BaNd2ZnO5 [I4/mcm]; RPBE; formation enthalpy -2.6 eV per atom
corrosive sublimate [Pnma, #62]; PBE+D3; lattice constant a 12.690 Å; b lattice parameter 6.042 Å; lattice parameter c 4.341 Å [observed: a = 12.776, b = 5.986, c = 4.333 Å (on the paper's own axes)]
CdSb-type zinc monoarsenide; revTPSS; lattice constant a 5.633 Å; b lattice parameter 7.234 Å; lattice parameter c 7.492 Å [observed: a = 5.673, b = 7.275, c = 7.557 Å (300 K, diffraction, on the paper's own axes)]
topaz-OH (Al2SiO4(OH)2) [Pnma, #62]; rev-vdW-DF2; atomic volume 8 A^3/atom
parascandolaite (potassium trifluoromagnesate); vdW-DF-cx (remark: without LO-TO splitting); top zone-centre optical mode 454 cm⁻¹ [observed: highest zone-centre phonon = 456.7 cm⁻¹ (single crystal, infrared reflectivity at room temperature)]
Tl4CdI6 [P4/mnc, #128], after r2SCAN+rVV10 structural relaxation; CAM-B3LYP; calculated energy gap 5.1 eV [observed: band gap = 2.8 eV (direct)]
ScAu [Pm-3m]; r2SCAN, corrected for spin-orbit coupling; formation enthalpy -0.9 eV per atom [observed: formation enthalpy = -0.789 eV/atom]
C15 HfV2, r²SCAN-relaxed geometry; RPA; formation enthalpy 0.1 eV per atom